DFT results

1. S (space group P3221), +3.6% shear strain between [1-100] and [11-20]: r2SCAN+D3(BJ) energy relative to the unstrained cell 0.630 meV/atom, shear stress 0.237 GPa
2. V2Sn (space group I4/mmm), +2% biaxial strain in the (100) plane: rev-vdW-DF2 density of states within about 0.2 eV of the Fermi level 0.659 states/eV per atom, mean Fermi velocity 3.281 10⁵ m/s, energy relative to the unstrained cell 8.662 meV/atom, mean in-plane stress, positive in tension 4.480 GPa
3. InGaNSb (space group Pm): HISS (remark: doubtful) density of states within about 0.2 eV of the Fermi level 0.219 states/eV per atom
4. Cs2VI3F (space group Immm), +3% uniaxial strain along [010], other dimensions held: r2SCAN largest spin moment on one atom 2.465 μB, energy relative to the unstrained cell 4.063 meV/atom, uniaxial stress, positive in tension 1.104 GPa
5. trigonal Ga3PSb2 (space group P3m1), +3% shear strain between [0001] and [11-20]: PET-OMat-S (machine-learned potential) lowest optical phonon at the zone centre (negative if imaginary) 38.74 cm⁻¹
6. K2BaSrI6 (space group R3), -1.5% biaxial strain in the (0001) plane: r2SCAN (remark: without LO-TO splitting) top optical phonon 122 cm-1
7. Zr2W2C3 (space group Imm2): r2SCAN+D3(BJ)-ATM+SOC density of states within about 0.2 eV of the Fermi level 0.421 states/eV per atom
8. monoclinic RbAgAlF6 (space group C2): LDA (remark: doubtful: the average over energy may be far from the value at the Fermi level itself, and can even change the other way) density of states within about 0.2 eV of the Fermi level 1.024 states/eV per atom
9. orthorhombic Zr5Si (space group Cmmm): PBEsol volume 20.2 Å³/atom
10. GaAlS2 (space group Pnma): r2SCAN volume 21.7 Å³/atom
11. monoclinic BaSrHf3S8 (space group Cm): r2SCAN energy of formation -2.04 eV/atom
12. K2NiF4-type barium orthostannate: rev-vdW-DF2 volume 16.5 Å³/atom; vs measured: volume 16.17 Å³/atom (diffraction)